{"compound": "Ni3Cd2Sn2", "space_group": "C2/m", "method": "DFT (LDA)", "remark": "doubtful: it includes the strain energy of another functional's geometry", "ΔEf [eV/atom]": 0.0}
{"compound": "ordered W0.5Mo0.5STe", "space_group": "Pm", "method": "optB88-vdW", "remark": "doubtful: it includes the strain energy of another functional's geometry", "ΔEf [eV/atom]": -0.4}
{"compound": "Hf2CoNi2PtSi4", "space_group": "Cm", "method": "DFT (r2SCAN)", "remark": "doubtful: it includes the strain energy of another functional's geometry", "ΔEf [eV/atom]": -0.8}
{"compound": "CoWP", "space_group": "Pnma", "method": "revPBE", "remark": "doubtful: it includes the strain energy of another functional's geometry", "ΔEf [eV/atom]": -0.4}
{"compound": "AgInTe2", "space_group": "I-42d", "method": "DFT (PBEsol)", "ΔEf [eV/atom]": -0.2, "observed": "formation enthalpy = -115.1 kJ/mol (powder, 298 K, solid-state EMF at 420-489 K)"}
{"compound": "monoclinic indium(II) selenide", "method": "rev-vdW-DF2", "remark": "doubtful: it includes the strain energy of another functional's geometry", "ΔEf [eV/atom]": -0.5, "observed": "InSe (phase not stated): formation enthalpy = -120 kJ/mol"}
{"compound": "ordered In0.5Al0.5ScO3", "space_group": "R3", "method": "revPBE", "remark": "doubtful: it includes the strain energy of another functional's geometry", "ΔEf [eV/atom]": -2.7}
{"compound": "BiSbTe3", "space_group": "P2/m", "method": "DFT (LDA)", "ΔEf [eV/atom]": -0.2}
{"compound": "SnBiSbTe4", "space_group": "R3m", "method": "DFT (LDA)", "ΔEf [eV/atom]": -0.2}
{"compound": "Be2PI", "space_group": "R3m", "system": "sheet, 1 layer", "method": "PET-MAD-S 1.6+D3(BJ) (machine-learned potential)", "ΔEf [eV/atom]": -0.3}
{"compound": "Hf3Co2RuB3", "space_group": "Amm2", "method": "DFT (PBEsol)", "ΔEf [eV/atom]": -0.7}
{"compound": "ordered Cs0.5K0.5Cl", "space_group": "Cmcm", "method": "PET-MAD-S 1.6 (machine-learned potential)", "ΔEf [eV/atom]": -2.2}
{"compound": "LiSr4GaAs4", "space_group": "Cm", "method": "DFT (PBE)", "ΔEf [eV/atom]": -1.0}
{"compound": "ordered HgSe0.2Te0.8", "space_group": "Cm", "method": "MACE-MPA-0 (machine-learned potential)", "ΔEf [eV/atom]": -0.2}
{"compound": "ordered AuBr0.5Cl0.5", "space_group": "I-4m2", "method": "PBE+D3(BJ)", "ΔEf [eV/atom]": -0.2}
{"compound": "Nb2O5", "space_group": "Pbam", "method": "DFT (LDA)", "ΔEf [eV/atom]": -2.8, "observed": "Nb2O5 (monoclinic): formation enthalpy = -1897 kJ/mol (298 K)"}
{"compound": "TiSnS2Se2", "space_group": "P2/m", "system": "sheet, 1 layer", "method": "PBE+D3(BJ)", "ΔEf [eV/atom]": -0.7}
{"compound": "Ga2SeS", "space_group": "R3m", "system": "sheet, 1 layer", "method": "PBE+D3(BJ)", "ΔEf [eV/atom]": -0.6}
{"compound": "HfVSe4", "space_group": "P2/m", "method": "DFT (LDA)", "remark": "doubtful: it includes the strain energy of another functional's geometry", "ΔEf [eV/atom]": -1.0}
{"compound": "NbMn", "space_group": "Cmmm", "method": "DFT (PBE)", "ΔEf [eV/atom]": 0.1}
{"compound": "Ba2PtAuAs2", "space_group": "P-6m2", "method": "DFT (PBE)", "ΔEf [eV/atom]": -1.0}
{"compound": "hafnium(IV) telluride (HfTe2)", "space_group": "P-3m1", "method": "MACE-MPA-0 (machine-learned potential)", "remark": "doubtful: it includes the strain energy of another functional's geometry", "ΔEf [eV/atom]": -0.8}
{"compound": "Bi2O2Se", "space_group": "I4/mmm", "method": "optB88-vdW", "remark": "doubtful: it includes the strain energy of another functional's geometry", "ΔEf [eV/atom]": -1.1, "observed": "formation enthalpy = -438 kJ/mol (give or take 0.035, at 298 K, from decomposition pressures)"}
{"compound": "SnPbSi3Ge5", "space_group": "P1", "method": "PET-OMat-S (machine-learned potential)", "ΔEf [eV/atom]": 0.1}
{"compound": "PdAu2Cu5", "space_group": "P4/mmm", "method": "DFT (PBE)", "ΔEf [eV/atom]": -0.1}
{"compound": "MgZn5O6", "space_group": "P31m", "method": "DFT (PBEsol)", "ΔEf [eV/atom]": -1.7}
{"compound": "Bi2Sb2Se3Te3", "space_group": "Pm", "method": "DFT (LDA)", "remark": "doubtful: it includes the strain energy of another functional's geometry", "ΔEf [eV/atom]": -0.2}
{"compound": "Mg4AsBr3Cl2", "space_group": "P-62m", "method": "SCAN", "ΔEf [eV/atom]": -1.5}
{"compound": "ordered Ga2.5Al0.5N2P", "space_group": "P3m1", "method": "DFT (PBE)", "ΔEf [eV/atom]": -0.3}
{"compound": "titanium orthosilicate (TiSiO4)", "space_group": "P2", "method": "DFT (PBEsol)", "ΔEf [eV/atom]": -2.9}
{"compound": "ordered W0.5Mo0.5Te2", "space_group": "Pmma", "system": "sheet, 1 layer", "method": "SevenNet-0 (machine-learned potential)", "remark": "doubtful: it includes the strain energy of another functional's geometry", "ΔEf [eV/atom]": -0.3}
{"compound": "ordered Ge0.5Si0.5S2", "space_group": "I-4", "method": "DFT (r2SCAN)", "ΔEf [eV/atom]": -0.6}